Computed values

At the DFT (PBEsol) level, Cs2AgInClF5 [I4mm] shows an enthalpy of formation of -2.19 eV atom⁻¹.

At the r2SCAN meta-GGA level, NbLuO4 [I41/amd] shows an enthalpy of formation of -3.35 eV atom⁻¹.

According to rVV10, ScZr3Si4 [Imm2] (remark: doubtful: it includes the strain energy of another functional's geometry) has an enthalpy of formation of -0.80 eV atom⁻¹.

According to vdW-DF-cx, C14 Laves phase Li2Ca [P63/mmc] (remark: doubtful: it includes the strain energy of another functional's geometry) has an enthalpy of formation of -0.03 eV atom⁻¹. As measured, it has a formation enthalpy of -8.1 kJ/mol (by solution calorimetry).